{"formula": "KHI₂", "sg": "No. 140", "case": "(001) biaxial strain, ε = +1.5%", "xc": "GGA-PBEsol", "computed minimum direct band gap [eV]": 3.768}
{"formula": "Au₅Pd", "sg": "No. 65", "xc": "LDA", "electronic DOS in a window of about ±0.2 eV centered on the Fermi energy [states/eV per atom]": 0.325}
{"formula": "Pb₂Ag₂S₃", "sg": "No. 12", "xc": "HSE", "remark": "without LO-TO splitting", "ω_max(Γ) [1/cm]": 266}
{"formula": "AlBaSb₂O₈", "sg": "No. 164", "xc": "GGA-PBEsol", "computed bandgap [eV]": 0.00}
{"formula": "rock-salt ScP", "sg": "Fm-3m", "xc": "HSE", "mean atomic volume [Å³ per atom]": 18.7, "experimental value": "volume 18.74 Å³/atom (diffraction)"}
{"formula": "PbGeSi₆", "sg": "No. 160", "xc": "LAK", "remark": "doubtful: it includes the strain energy of another functional's geometry", "heat of formation [eV/atom]": 0.20}
{"formula": "HgCd₄SeTe₄", "sg": "No. 119", "xc": "LDA", "mean atomic volume [Å³ per atom]": 32.0}
{"formula": "ScInAl2N4", "sg": "R3m", "case": "+1% biaxial strain in the (0001) plane", "xc": "PET-OMat-S (machine-learned potential)", "strain energy Es [meV/atom]": 3.103, "mean biaxial stress (tension positive) [GPa]": 4.768}